Calculated properties

1. A15 vanadium-gallium [No. 223], magnetic ordering: ferromagnetic: PBE lattice constant a 4.798 Å, density 6.691 g/cm³, mean distance to the nearest neighbour 2.470 Å; vs expt.: V3Ga (A15, Pm-3n): a = 4.816 Å; V3Ga (A15 (Cr3Si type), Pm-3n): density 6.6 g/cm³
2. NaLiAg2Se2 [P4mm]: PBEsol shear modulus (Hill average) 14.50 GPa, Young's modulus (Hill average) 39.14 GPa, elastic constant C11 78.34 GPa, elastic constant C12 20.72 GPa, elastic constant C13 32.33 GPa, elastic constant C33 62.15 GPa
3. Ag2VSiO5 [P4/nmm]: PBE+U formation energy -1.97 eV per atom
4. Fe3Ni5 [No. 25], -1% (001) biaxial strain: LDA magnetic moment 1.34 μB per atom
5. Cd2ZnS3 [No. 5], -1% (001) biaxial strain: PBE computed smallest direct gap 1.373 eV
6. HfZrSiPd [No. 6], keeping the HfZrSiGe lattice: r²SCAN density of states within about 0.2 eV of the Fermi level 0.704 states/eV per atom
7. In2GaAlSb4 [No. 156], +2.4% equibiaxial strain in (0001), other strain components zero: HSE03 computed band gap 0.00 eV
8. W2MoSi6 [No. 12], -4.5% (001) biaxial strain: PBE longest distance from Mo to its first shell of neighbours 2.603 Å, strain normal to the (001) plane 2.488 %
9. WMoO6 [No. 85]: PBEsol (remark: doubtful: it includes the strain energy of another functional's geometry) formation energy -2.07 eV per atom
10. HfSi2O6 [C222], -2.4% biaxial strain in the (100) plane: PBE lattice constant a 5.364 Å, lattice constant b 9.705 Å, lattice constant c 5.902 Å, density 3.574 g/cm³, mean distance to the nearest neighbour 1.666 Å, shortest distance from Hf to its first shell of neighbours 1.943 Å
11. wurtzite SiGe: AM05 computed smallest direct gap 0.315 eV
12. Pb3HfTiO7 [No. 107]: PBEsol hole mass (harmonic mean over directions) 0.621 m_e
13. Mn3Se2 [P4mm]: PBE density of states within about 0.2 eV of the Fermi level 0.629 states/eV per atom, spin polarisation near the Fermi level 38.49 %, largest spin moment on one atom 4.109 μB
14. Ti2NbVO8 [No. 12], at 3 gigapascals: LDA magnetic moment 0.16 μB per atom
15. Ga2AlAs3 [Imm2], +1% uniaxial strain along [010]: PET-OMAD-S (machine-learned potential) lowest optical phonon at the zone centre (negative if imaginary) 72.43 cm⁻¹
16. Al4PN3 [No. 215], keeping the Ga4PN3 lattice: PBE0 (remark: doubtful: the step to a band edge, which was taken from another method's bands, may not hold here) computed band gap 1.32 eV
17. Ti2Pt2GeSi [No. 160], +2% (11-20) biaxial strain: GLLB-SC (remark: doubtful: the pseudopotential, basis or grid may have caused an error) electron effective mass 0.52 electron masses
18. ThGeSe [No. 139]: PET-OMat-S (machine-learned potential) volume 24.4 Å³ per atom
19. TaNb5N6 [C2/m]: LDA mean distance from the Nb site to its 6 nearest neighbours 2.212 Å
20. copper silver sulfide (AgCuS) [No. 63]: PBEsol+D3 (remark: doubtful: it relaxed to a cell whose proportions differ from the given one's by over 8%) elastic Debye temperature 226.4 K
21. Sc8InGaAl2N12 [No. 2]: r²SCAN (remark: doubtful) mean electronic relative permittivity 8.201, long-wavelength refractive index (mean over directions) 2.864
22. CdNi2O4 [No. 227], +1.5% (110) biaxial strain: LDA magnetic moment 0.26 μB per atom
23. Ga2TeSe [No. 160], -2.25% (0001) biaxial strain: PBE+D3(BJ) computed smallest direct gap 0.699 eV; vs expt.: GaTe0.5Se0.5 (alloy, monoclinic, C2/m): band gap 1.8 eV (nanostructure, photoluminescence)
24. CuCdGaO3 [P3m1], at 12 GPa: LDA (remark: doubtful: the average over energy may be far from the value at the Fermi level itself, and can even change the other way) density of states within about 0.2 eV of the Fermi level 0.628 states/eV per atom